At the PBEsol level, ScInN2 in P3m1 (-1% biaxial strain in the (0001) plane) shows a speed of sound (shear waves, polycrystal) of 2.978 km/s and a Debye temperature from elastic constants of 407.6 K. At the rev-vdW-DF2 level, Lu3PbC in Pm-3m shows a DOS near E_F (about ±0.2 eV) of 0.431 states/eV per atom. According to PET-MAD-S 1.6 (machine-learned potential), KMgBi in P4/nmm has an atomic volume of 33.5 Å³ per atom. According to PBE, beta1-Cu3Al in Fm-3m (at 5 GPa) has an atomic volume of 12.2 Å³ per atom. According to WC, matlockite-type CaFCl ((001) plane strained biaxially by +3%) has a theoretical min. direct gap of 5.560 eV. According to LDA, CaBa3 in Pm-3m (remark: doubtful) has a ⟨v_F⟩ of 2.428 10⁵ m/s. Experiment gives BN (F-43m) at ambient pressure a volume of 5.91 Å³/atom (diffraction). At the PET-OMat-S (machine-learned potential) level, BN in F-43m (at 8 GPa) shows an atomic volume of 5.8 Å³ per atom. Experiment gives unstrained Ti (P63/mmc) a plasma energy of 2.52 eV (Drude fit by eye to infrared optical constants). At the PBE level, α-Ti in P63/mmc (-2.4% biaxial strain in the (0001) plane, other dimensions held) shows a DOS near E_F (about ±0.2 eV) of 1.058 states/eV per atom, a directionally averaged bare plasma frequency of 3.862 eV, a free-carrier plasma energy in the ab plane of 3.763 eV, a c-axis Drude plasma frequency of 4.052 eV, a direction-averaged ρλ of 11.58 10⁻¹⁶ Ω m² and an in-plane ρλ product of 12.94 10⁻¹⁶ Ω m². At the HSE06 level, tetragonal PbTiO3 (at 5 GPa) shows a theoretical E_g of 2.76 eV. According to r²SCAN, TaMoN2 in Imm2 has a DOS near E_F (about ±0.2 eV) of 0.339 states/eV per atom and a ⟨v_F⟩ of 4.982 10⁵ m/s. According to PBEsol, HfCu2Al in Fm-3m (on the lattice of TiCu2Al) has a mean nearest-neighbour (NN) spacing of 2.581 Å and a Hf-site bond length averaged over the 8 nearest neighbours of 2.581 Å. According to PBEsol, ZrTiN2 in P4/mmm (1/1 superlattice) has a ρ of 6.489 g/cc, a mean nearest-neighbour (NN) spacing of 2.197 Å, a unit-cell parameter a of 3.120 Å, a c lattice constant of 4.394 Å, an average distance between Zr and its 6 nearest neighbours of 2.203 Å and an average distance between Ti and its 6 nearest neighbours of 2.203 Å. At the r²SCAN level, Ti2CuAl in I4/mmm shows an in-plane ρλ product of 6.439 10⁻¹⁶ Ω m² and a c-axis resistivity–mean free path product of 10.05 10⁻¹⁶ Ω m². Experiment gives TiSi2 (Fddd) a volume of 14.14 Å³/atom (diffraction). At the LDA level, C49 TiSi2 shows an atomic volume of 13.6 Å³ per atom. At the PBEsol level, zinc blende MgTe shows a directionally averaged hole effective mass (harmonic mean) of 0.403 m_0. According to vdW-DF, LaNbSe4 in C2/c (remark: doubtful: it includes the strain energy of another functional's geometry) has a formation energy from the elements of -1.22 eV atom⁻¹.